DFT results

formula & symmetry & system & method & result & measured \\
\hline
tetragonal CrSrLi$_{2}$O$_{4}$ & I-42m, #121 & - & AM05+U & maximum atom-resolved spin moment 2.005 μ_B & - \\
PbGe3Te4 & R3m & - & DFT-HSE06 & cell volume per atom 30.4 A^3/atom & - \\
rhombohedral NbTaCr$_{2}$C$_{4}$ & R3m, #160 & R3m configuration, 20% heteroatomic pairs & DFT-r2SCAN & density of electronic states g(E) within roughly 0.4 eV on either side of the Fermi level 0.383 states/eV per atom; spin polarization near E$_{F}$ 35.53 %; maximum atom-resolved spin moment 2.183 μ_B; energy measured from that of the R-3m ordering with an unlike-pair fraction of 40% 34.55 meV per atom & - \\
monoclinic Mg$_{2}$Cd$_{3}$STe$_{4}$ & Cm, #8 & - & HSE12s & theoretical lowest direct bandgap 2.016 eV & - \\
PbMg2O3 & Immm & - & TM & hole effective mass m$_{h}$* harmonically averaged over directions 0.452 m_0 & - \\
tetragonal W$_{2}$AgLaO$_{8}$ & I-4, #82 & +1.5% strain applied along the [110] axis & MACE-MPA-0 (machine-learned potential) & cell volume per atom 14.5 A^3/atom & - \\
rhombohedral NbTlBa$_{2}$O$_{6}$ & R-3, #148 & -0.8% strain applied along the [0001] axis & DFT-PBEsol & theoretical E$_{gap}$ 2.26 eV & - \\
MnZnGa4O8 & F-43m & - & DFT-HSE06 & net magnetic moment μ 0.36 Bohr magnetons per atom & - \\
wurtzite ZnS & P63mc & - & DFT (LDA) & ΔH$_{f}$ -0.97 eV per atom & ZnS (phase not stated): formation enthalpy = -206 kJ/mol (298 K) \\
Sn2Ge2Si3 & R3m & +0.8% biaxial strain in the (0001) plane & DFT-r2SCAN & cell volume per atom 25.1 A^3/atom & - \\
cubic Al$_{2}$Ru & Fm-3m, #225 & in the PtAl$_{2}$ lattice & DFT-r2SCAN & theoretical E$_{gap}$ 0.00 eV & unstrained Al2Ru (Fddd): band gap = 0.3 eV (polycrystal, 95% dense, Arrhenius fit of resistivity above 500 K) \\
tetragonal PbMn$_{4}$Sc$_{4}$Si$_{3}$ & I4mm, #107 & (101)-layered antiferromagnetic order & DFT-r2SCAN & density of electronic states g(E) within roughly 0.4 eV on either side of the Fermi level 0.649 states/eV per atom; maximum atom-resolved spin moment 2.341 μ_B & - \\